DFT results

Within r²SCAN, PdSn (Pnma) is found to have a cell volume per atom of 19.5 Å^3/atom. Experimentally, it has a volume of 18.74 Å³/atom (diffraction).
Within GGA-PBEsol, MnFeNi4GaSi (P4/mmm) (3/3 superlattice) is found to have a cell volume per atom of 11.2 Å^3/atom.
ScTlCu2O4 (P-3m1) (1/1 superlattice) was studied in GGA-PBEsol, where its cell volume per atom equals 13.8 Å^3/atom.
Within MACE-MPA-0 (machine-learned potential), Nb5Cr (Cmmm) is found to have a cell volume per atom of 17.1 Å^3/atom.
Within r²SCAN, CuNiO2 (Pmmm) (1/1 superlattice) is found to have a cell volume per atom of 10.2 Å^3/atom.
Within r²SCAN, LaPdAlGa (C2/m) (2/2 superlattice) is found to have a cell volume per atom of 21.6 Å^3/atom.
Within r²SCAN, TiPdSi (Pnma) is found to have a cell volume per atom of 14.7 Å^3/atom.
ScCu2Ag2Sn (P-4m2) (2/2 superlattice) was studied in GGA-PBEsol, where its cell volume per atom equals 16.8 Å^3/atom.
Co3Pt (I4/mmm) was studied in MACE-MPA-0 (machine-learned potential), where its cell volume per atom equals 12.3 Å^3/atom.
TiNbAl2 (P4/mmm) (2/2 superlattice) was studied in PET-OMat-S (machine-learned potential), where its cell volume per atom equals 16.6 Å^3/atom.
Within MACE-MPA-0 (machine-learned potential), Ti2Cu5Ni5 (Pmma) (2/2 superlattice) is found to have a cell volume per atom of 12.1 Å^3/atom.
Sc3ZnN (Pm-3m) was studied in PET-MAD-S 1.6 (machine-learned potential), where its cell volume per atom equals 16.7 Å^3/atom.
Within HSE, Cs2Cu2SSe (Amm2) is found to have a cell volume per atom of 36.2 Å^3/atom.
CrCu2In (Fm-3m) was studied in WC, where its cell volume per atom equals 14.3 Å^3/atom.
CuTlSe2 (I-42d) was studied in GGA-PBEsol, where its cell volume per atom equals 25.1 Å^3/atom. As measured, it has a volume of 24.81 Å³/atom (diffraction).
CaRhGeN (P4/nmm) was studied in GGA-PBEsol, where its cell volume per atom equals 16.3 Å^3/atom.